| crystal | symmetry | system | experiment | functional | remark | result |
|---|---|---|---|---|---|---|
| Ga3N2As | P3m1 | +0.5% biaxial strain in the (0001) plane | - | MS2 | - | calculated bandgap energy 0.00 eV |
| Ga3As2Bi | I-4m2 | cell parameters taken from Ga3As2Sb | - | PET-OMAD-S+D3(BJ) (machine-learned potential) | - | elastic constant C44 37.27 GPa; VRH Poisson's ratio 0.327; isotropic aggregate V_P 4.005 km s⁻¹; polycrystalline transverse sound velocity 2.031 km s⁻¹; elastic-constant Debye temperature T_D 235.7 K |
| NiBi2SnO6 | R3 | - | - | GGA-PBEsol | - | density ρ 8.857 g/cm3; avg. NN distance r_NN 2.104 Å; a-axis length 5.673 Å; c-axis length 13.95 Å; mean distance between the nickel site and the 6 closest atoms 2.072 Å |
| YGaN2 | P3m1 | +2.4% biaxial strain in the (0001) plane | - | HSE06 | doubtful: it includes the strain energy of another functional's geometry | strain energy 7.324 meV/atom |
| Pt7NiGe3Si5 | Pm | - | - | MACE-MPA-0 (machine-learned potential) | - | volume 15.5 Å^3/atom |
| CoNi2Cu | P2/m | -3.6% biaxial strain in the (010) plane, other dimensions held | - | LDA | - | net magnetization 0.67 μ_B/atom |
| B1-MoN | Fm-3m | - | - | WC | - | electronic density of states near the Fermi level (within about 0.2 eV) 0.810 states/eV per atom; Fermi velocity averaged over the Fermi surface 6.291 10⁵ m/s |
| PbCdSeTe | R3m | ε_[0001] = -1.6%, uniaxial | - | PBEsol0 | - | calculated min. direct gap 1.780 eV |
| 14H-SiC | P3m1 | -1.6% uniaxial strain along [11-20] | unstrained SiC (P3m1): volume 10.35 Å³/atom (diffraction) | PET-MAD-S 1.6 (machine-learned potential) | - | volume 10.2 Å^3/atom |
| LiNaO | P4/nmm | -2.4% biaxial strain in the (001) plane | - | MACE-MPA-0+D3(BJ) (machine-learned potential) | - | strain energy 4.909 meV/atom; mean in-plane stress σ_∥ (positive = tensile) -3.550 GPa |
| SnGeSi2O8 | P2/m | - | - | LDA | - | hole effective mass (harmonic mean over directions) 1.317 m_0 |
| Hg5Zn3S7Se | P3m1 | - | - | PET-OMat-S (machine-learned potential) | - | volume 24.8 Å^3/atom |
| Ta2VC3 | P-3m1 | ε_[0001] = -0.8%, uniaxial | - | GGA-PBE | - | a-axis length 3.121 Å; c-axis length 7.466 Å; density ρ 11.83 g/cm3; avg. NN distance r_NN 2.175 Å; shortest center-to-vertex distance in the Ta coordination polyhedron 2.196 Å; d_max from Ta to its first coordination shell 2.235 Å |
| SnSiO4 | Cmmm | +0.8% isotropic strain within the (001) plane | - | PET-OMAD-S (machine-learned potential) | - | volume 10.0 Å^3/atom |
| GaAlP2 | R3m | +1% isotropic strain within the (11-20) plane | - | PBE+D3(BJ) | doubtful | effective mass of electrons 0.40 m_0 |
| Li2TaNbO6 | R3 | +2.25% biaxial strain in the (11-20) plane | - | GGA-PBEsol | - | effective mass of electrons 0.96 m_0 |
| TiVGe4 | F222 | ε_[100] = +1.6%, uniaxial | - | rev-vdW-DF2 | - | electronic density of states near the Fermi level (within about 0.2 eV) 0.472 states/eV per atom |
| Nb2WMoS8 | Pmm2 | +2% biaxial strain in the (010) plane | - | r²SCAN | - | electronic density of states near the Fermi level (within about 0.4 eV) 0.386 states/eV per atom |
| GaAlN2 | Cm | - | - | GLLB-SC | - | effective mass of electrons 0.27 m_0 |
| InBN2 | P-6m2 | - | - | GGA-PBE | without LO-TO splitting | maximum zone-center phonon frequency (no LO-TO splitting) 792 cm⁻¹ |
| InGa5Al2Te8 | P3m1 | - | - | PBE+D3(BJ) | doubtful: the gap is so narrow that the bands may be inverted | hole effective mass (harmonic mean over directions) 0.192 m_0 |
| Cu2TaNbO6 | R32 | - | - | SevenNet-0 (machine-learned potential) | - | ΔE_f -1.93 eV per atom |
| B4N3Sb | P-6m2 | - | - | PBE+D3(BJ) | - | volume 12.8 Å^3/atom |
| LaAs3O8 | Cm | - | - | MACE-MPA-0 (machine-learned potential) | - | ΔE_f -1.71 eV per atom |